Simulation summary

Formula, Symmetry, Case, Theory, Result, measured
rhombohedral Hf2Zr2C3N, R-3m, "+2.4% biaxial strain in the (0001) plane, other dimensions held", PET-OMat-S (machine-learned potential), E_strained − E_unstrained 24.01 meV atom⁻¹; half-trace of the in-plane stress tensor (compression negative) 12.21 GPa, -
orthorhombic Cd2ZnSe2Te, Immm, -, DFT (PBEsol), density of states within about 0.2 eV of the Fermi energy 0.248 states/eV per atom, -
rhombohedral Mn3AsO4F3, R3, -, PBE+U, E_form -2.3 eV per atom, -
rock-salt ZrAs, -, -, r2SCAN+rVV10, atomic volume 20 Å3/atom, ZrAs (P63/mmc): volume = 20.16 Å³/atom (diffraction)